[GGA-PBEsol] TiIr2Ga (I4/mmm): ΘD (elastic) = 381.4 K
[GGA-PBEsol] BaSeAs2O8 (C2/m): ΘD (elastic) = 346.3 K
[r²SCAN] ordered Hf0.5Zr0.5Ag (Cmm2): ΘD (elastic) = 281.3 K
[EAM (force field)] Ta3AgAu (I4mm) (remark: doubtful: it relaxed to a cell whose proportions differ from the given one's by over 8%): ΘD (elastic) = 217.5 K
[GGA-PBEsol] Rh2Ga5 (C2/c): ΘD (elastic) = 347.5 K
[GGA-PBEsol] VNi3 (Pmmn): ΘD (elastic) = 500.7 K
[GGA-PBEsol] TiAuZnAl (P2/m): ΘD (elastic) = 358.1 K
[GGA-PBEsol] Sr4RhAg2 (C2/m): ΘD (elastic) = 163.6 K
[GGA-PBEsol] Ta2CoSi2 (C2/m): ΘD (elastic) = 442.5 K
[GGA-PBEsol] Ba3Si2GeO9 (R-3m): ΘD (elastic) = 532.5 K
[MACE-MPA-0 (machine-learned potential)] Ta2ReMn (Pmma): ΘD (elastic) = 385.4 K
[MACE-MPA-0 (machine-learned potential)] AgAu3Hg4S4 (P-1): ΘD (elastic) = 103.2 K
[GGA-PBEsol] SnSi3C2Ge2 (P3m1): ΘD (elastic) = 473.2 K
[GGA-PBEsol] LaCuGa3 (Fmm2): ΘD (elastic) = 327.6 K [experiment: LaCuGa3 (I4mm): Debye temperature 328 K (powder, calorimetric, heat capacity)]
[GGA-PBEsol] Ti4N4SO (Cm): ΘD (elastic) = 367.4 K
[GGA-PBEsol] Ac2Cu2O5 (C2/m): ΘD (elastic) = 332.4 K